Within DFT-PBEsol, wurtzite AlP [P63mc] (+2.25% shear strain between [11-20] and [0001]) (remark: without LO-TO splitting) is found to have a highest zone-center phonon of 433 cm-1.

In the lab, unstrained HfS2 (P-3m1) shows a band gap of 2.06 eV (20 K, transmittance and thermoreflectance). Within GW (G0W0@PBE), 1T-hafnium disulfide [P-3m1, No. 164] (under biaxial strain of -1% in the (0001) plane) is found to have a computed band gap of 1.69 eV.

Ti2SiGe3 [C222] was studied in DFT-PBEsol, where its lattice constant a equals 4.933 Å, its lattice constant b equals 8.449 Å, its lattice constant c equals 8.675 Å, its density equals 6.278 g/cm³, its mean distance to the nearest neighbour equals 2.575 Å and its shortest distance from Ge to its first shell of neighbours equals 2.559 Å.

Within DFT-PBEsol, Co<sub>2</sub>Ni<sub>2</sub>SiGe<sub>3</sub> [Pm, No. 6] (under biaxial strain of -0.8% in the (001) plane) is found to have a lattice constant a of 5.204 Å, a lattice constant b of 3.276 Å, a lattice constant c of 5.878 Å, a density of 7.974 g/cm³, a mean distance to the nearest neighbour of 2.295 Å and a shortest distance from Co to its first shell of neighbours of 2.319 Å.

A sheet of WMo<sub>2</sub>S<sub>4</sub>TeSe (both in-plane lattice constants changed by +3%) was studied in DFT-PBEsol, where its mean distance to the nearest neighbour equals 2.454 Å, its height between the outermost atoms equals 3.622 Å, its shortest distance from Mo to its first shell of neighbours equals 2.397 Å and its longest distance from Mo to its first shell of neighbours equals 2.725 Å.

PbGe<sub>2</sub>C [R3m, No. 160] was studied in DFT-PBEsol, where its volume equals 20.6 Å³/atom.

Sr<sub>2</sub>SbNbO<sub>6</sub> [Pmm2, No. 25] was studied in DFT-PBE, where its computed band gap equals 0.74 eV.

Experimentally, unstrained SrSe (NaCl type, Fm-3m) has a smallest direct gap of 4.47 eV (single crystal, 2 K, direct gap at X point). Within DFT (LDA), SrSe [Fm-3m] (+1.2% shear strain between [001] and [110]) is found to have a computed smallest direct gap of 2.455 eV.